Computed values

crystal; symmetry; system; lab value; theory; remark; result
hafnium trisulfide; Cmcm, no. 63; (010) in-plane biaxial strain of -1%; -; r2SCAN+D3(BJ); -; average volume per atom 20.3 Å³/atom
hexagonal lanthanum oxysulfide; -; (0001) in-plane biaxial strain of +1.5%; -; GGA-PBEsol; -; "energy relative to the unstrained structure 4.889 meV/atom; mean in-plane stress (negative in compression) 2.662 GPa"
TaAu; P4/mmm, no. 123; -; -; LDA; -; average volume per atom 16.7 Å³/atom
hexagonal diamond silicon; -; +0.75% shear deformation between [11-20] and [0001]; unstrained Si (phase not stated): electron mass 0.19 m_e (smallest effective mass); GFN1-xTB (tight binding); doubtful; electron effective mass m* 0.34 m_e
YFeGa; P4/nmm, no. 129; (110) in-plane biaxial strain of -1%; -; GGA-PBEsol; -; "mean density of states in a window of roughly ±0.2 eV centred on E_F 0.795 states/eV per atom; energy relative to the unstrained structure 2.397 meV/atom; mean in-plane stress (negative in compression) -1.962 GPa"
Sc4ZrNi5; P4/mmm, no. 123; -; -; MACE-MPA-0 (machine-learned potential); -; "Hill-averaged shear modulus G_H 42.61 GPa; Hill-averaged Young's modulus 113.0 GPa; C11 170.8 GPa; C12 71.86 GPa; C13 77.32 GPa; C33 179.3 GPa"
MnRuGe; P63/mmc, no. 194; -; -; HSE; doubtful: it includes the strain energy of another functional's geometry; formation energy -0.23 eV atom⁻¹
Co4Pt5Cu; P4/mmm, no. 123; biaxially strained by +3% in the (001) plane, cell otherwise fixed; -; LDA; -; "energy relative to the unstrained structure 39.77 meV/atom; mean in-plane stress (negative in compression) 15.31 GPa"
Ir2Rh4Al3Ga3; Pmmm; +2.4% uniaxial strain along [100], other dimensions held; -; HSE12; doubtful: the average over energy may be far from the value at the Fermi level itself, and can even change the other way; mean density of states in a window of roughly ±0.4 eV centred on E_F 0.211 states/eV per atom
KMg4PAs2; P4/mmm, no. 123; -; -; GLLB-SC; -; directionally averaged hole effective mass (harmonic mean) 0.716 m_e
Mn2ZnGa; P4/mmm; -; -; GGA-PBEsol; -; net magnetic moment μ 1.30 μ_B/atom
V5RuGe2; P-4m2, no. 115; -; -; r²SCAN; -; average volume per atom 13.2 Å³/atom
TiCo6Ge6; P6/mmm, no. 191; -1.5% uniaxial strain parallel to [0001]; -; optB88-vdW; -; mean density of states in a window of roughly ±0.4 eV centred on E_F 0.735 states/eV per atom
half-Heusler TiNiPb; -; -; -; LDA; -; compression modulus 147 GPa
Pb5GeO8; P-1, no. 2; -; -; MVS; -; computed bandgap 2.81 eV
Zn2InSb2; I4/mmm, no. 139; (110) in-plane biaxial strain of -2.4%; -; r2SCAN+SOC; -; "mean density of states in a window of roughly ±0.2 eV centred on E_F 0.339 states/eV per atom; energy relative to the unstrained structure 1.923 meV/atom; mean in-plane stress (negative in compression) -0.650 GPa"
Zr3Rh2Pt; P4/mmm, no. 123; -; -; HSE; -; computed bandgap 0.00 eV
Co2B; I4/mcm; spins alternating (001) planes; "Co2B (I4/mcm): density 8100 kg/m³; Co2B (tetragonal, I4/mcm): a = 5.006, c = 4.212 Å"; GGA-PBEsol; -; "lattice parameter a 4.901 angstrom; unit-cell edge length c 4.134 angstrom; calculated density 8.607 g/cm3; mean nearest-neighbor separation 2.090 angstrom"
SmB5C; P4mm, no. 99; (001) in-plane biaxial strain of +0.5%; -; SevenNet-l3i5 (machine-learned potential); -; "energy relative to the unstrained structure 0.532 meV/atom; mean in-plane stress (negative in compression) 1.742 GPa"
VMoS2Se2; R3m; -2.4% biaxial strain in the (0001) plane, other dimensions held; -; r2SCAN+D3(BJ); -; "mean density of states in a window of roughly ±0.2 eV centred on E_F 0.131 states/eV per atom; spin polarization near E_F -59.16 %; highest spin moment of any atom 0.961 μB; energy relative to the unstrained structure 17.41 meV/atom; mean in-plane stress (negative in compression) -6.332 GPa"
TaTi2S4Se2; P3m1; on the lattice of TaHf2S4Se2; -; HSE06+D3(BJ); -; computed bandgap 0.00 eV
SrCF; C2/m; -; -; HSEsol; -; computed E_g (direct) 5.099 eV
TiCoSi; Pnma; +2% uniaxial strain along [100]; -; LDA (VWN); -; mean density of states in a window of roughly ±0.4 eV centred on E_F 0.765 states/eV per atom
Al2SiO5; Pnnm, no. 58; -; volume 10.71 Å³/atom (295 K, diffraction); r²SCAN; -; average volume per atom 10.7 Å³/atom
Be2BO3H; R-3c, no. 167; (0001) in-plane biaxial strain of -3%; -; HSE; -; strain perpendicular to the (0001) plane 2.530 %
Ta4Pt5Pd; P4/mmm, no. 123; -; -; GGA-PBEsol; -; average volume per atom 15.7 Å³/atom
Co2Ni2SnGe; Pmc21, no. 26; -; -; PET-OMat-S (machine-learned potential); -; "Hill-averaged shear modulus G_H 44.44 GPa; Hill-averaged Young's modulus 122.0 GPa; Poisson's ratio (Hill) 0.373; longitudinal acoustic velocity (polycrystalline average) 4.883 km/s; S-wave velocity of the polycrystalline material 2.199 km/s; Debye temperature Θ_D from the average sound velocity 315.3 K"
lead carbonate; R32, no. 155; -; PbCO3 (Pnma): volume 13.54 Å³/atom (diffraction); HSE; -; average volume per atom 15.1 Å³/atom
Cr2B3; Cmcm; +1% uniaxial strain along [010]; unstrained Cr2B3 (Cmcm): volume 8.10 Å³/atom (diffraction); r²SCAN; -; average volume per atom 7.8 Å³/atom
C6H5I2N; P212121; +2% biaxial strain in the (010) plane; -; rVV10; -; electron effective mass m* 1.75 m_e
CuHgTlTe3; Cm; -; -; MACE-MPA-0 (machine-learned potential); -; compression modulus 37 GPa
Na2MgH4; I4/mmm, no. 139; -; -; GGA-PBEsol; -; average volume per atom 12.3 Å³/atom